formula & space group & case & lab value & theory & remark & net moment [μB/atom] \\
\hline
trigonal Co7Ir3 & P3m1 & at 2.5 GPa & - & PBEsol & doubtful: the run may have ended in a false, metastable or unconverged electronic or spin state & 1.0 \\
tetragonal CrLiMg6O8 & P4/mmm & - & - & PBEsol+U & - & 0.2 \\
L10 FeNi & P4/mmm & - & Fe0.5Ni0.5 (alloy, Fm-3m): saturation moment per atom = 1.65 μB (magnetisation) & WC & - & 1.6 \\
K2MnAlF7 & Imma & - & - & PBE+U & - & 0.0 \\
hexagonal AgCo & P-6m2 & -3% uniaxial strain along [11-20], other dimensions held & - & PBE & - & 0.9 \\
monoclinic FeS2Se2Zr2 & Cm & - & - & LDA & - & 0.3 \\
rhombohedral Co3Fe & R-3m & - & - & WC & - & 1.8 \\
CuCoV2O7 & C2 & - & - & r2SCAN & - & 0.0 \\
orthorhombic CoFeMnNi & Pmmm & - & CoFeMnNi (fcc, Fm-3m): saturation moment per atom = 0.19 μB (as-cast, not at 0 K) & PW91 & - & 2.2 \\
rhombohedral AlBi2FeO6 & R3 & +2.4% uniaxial strain along [1-100] & - & PBE & not the ground state & 0.5 \\
cubic AgMoO3 & Pm-3m & on the lattice of AgNbO3 & - & r2SCAN & - & 0.1 \\
orthorhombic CoMnNiPd & Pmmm & - & - & PBE+D2 & - & 1.5 \\
3C-barium ruthenium trioxide & - & - & saturation moment per atom = 0.16 μB (3C cubic perovskite) & r2SCAN+rVV10 & - & 0.5 \\
tetragonal BFN (Ba2FeNbO6) & P4/mmm & -2% biaxial strain in the (110) plane & - & PBEsol & not the ground state & 0.4 \\
tetragonal Ga2Pd2Sm & I4/mmm & -2.4% uniaxial strain along [100] & - & r2SCAN & doubtful: the cells may be in different spin or electronic states, so their differences needn't come from the stated change & 1.2 \\
orthorhombic CoMnY & Imma & - & - & PBEsol & - & 0.8 \\
trigonal CrN4NbTa2 & P3m1 & -0.75% biaxial strain in the (11-20) plane & - & PBE & - & 0.2 \\
orthorhombic CoF6NiRb & Imma & - & - & PBE+U & - & 0.2 \\
tetragonal SbSmTe & P4/nmm & +0.75% shear strain between [110] and [001] & - & r2SCAN & - & 1.8 \\
FeNi2Ge & P4/mmm & - & - & r2SCAN & not the ground state & 0.8 \\
Fe2Co3Pd3 & R-3m & on the lattice of Fe2Co3Ni3 & - & PBEsol & - & 1.4 \\
tetragonal Ca2CuNiO6 & P4/mmm & - & - & RPBE & - & 0.2 \\
pyrochlore In2Mn2O7 & - & spins ferromagnetic & - & PBE+U & - & 0.5 \\
tetragonal La2NiO6Sn & P4/mmm & on the lattice of La2NiGeO6 & - & LDA & - & 0.1 \\
cubic neodymium manganite (NdMnO3) & Pm-3m & - & - & PBEsol & not the ground state & 0.0 \\
hexagonal Fe3Sn & - & spins ferromagnetic & Fe3Sn (P63/mmc): saturation moment per atom = 1.7 μB (single crystal, 2 K, SQUID magnetometry) & LAK & - & 2.0 \\
tetragonal FeMnO6Sr2 & P4/mmm & - & - & HSEsol & - & 0.7 \\
orthorhombic CrMnZr & Amm2 & - & - & PBE & - & 0.0 \\
MoO10V2W & - & free-standing 2D crystal & - & rev-vdW-DF2 & - & 0.1 \\
Co2NiAg & I4/mmm & - & - & LDA (VWN) & - & 1.0 \\
VC & P-6m2 & - & - & r2SCAN & - & 0.4 \\
hcp nickel & - & at 4.5 GPa & Ni (Fm-3m) at ambient pressure: saturation moment per atom = 0.6 μB (bulk value) & WC & - & 0.6 \\